DFT results

r2SCAN run on Y5Ga3 in C2/m finished: mean interband contribution to Im ε between 800 and 2500 nm = 32.4, spectrally averaged (700–1350 nm) volume-normalised absorption of a small nanosphere in water = 6.1 μm² per μm³, spectrally averaged (400–700 nm) volume-normalised absorption of a small nanosphere in water = 21.2 μm² per μm³
PBEsol run on tetragonal TmPt₄Al in I4/mmm, tetragonal (remark: 4f levels left out) finished: theoretical band gap = 0.0 eV
r2SCAN run on B2 IrAl in Pm-3m finished: heat of formation = -1.0 eV/atom [experiment: formation enthalpy -185 kJ/mol, or -0.961 eV per atom (give or take 0.018, by direct synthesis calorimetry)]
r2SCAN+rVV10 run on monoclinic HgTeO₃ in P2₁, monoclinic (remark: without LO-TO splitting) finished: highest optical phonon frequency at Γ = 765 cm-1
r2SCAN+rVV10 run on orthorhombic KGeBrCl₂ in Pnma, orthorhombic finished: theoretical density = 3.03 g cm⁻³, energy relative to the most stable decomposition products = -7 meV atom⁻¹, cohesive energy = 3.24 eV/atom
r2SCAN+rVV10 run on monoclinic Tl₂SeO₃ in Cm, monoclinic finished: total magnetic moment per atom = 0.0 μB/atom
phonons alone in r2SCAN, at 300 K run on trigonal MgRh₃Al₂ in P3̄m1, trigonal finished: mean free path of conduction electrons at 300 K with the r2SCAN meta-GGA = 59.1 nm
PBEsol, at 300 K with vibrations run on monoclinic NaTi₃N₄ in C2/m, monoclinic finished: PBEsol volume at 300 K including vibrational effects = 9.86 Å³/atom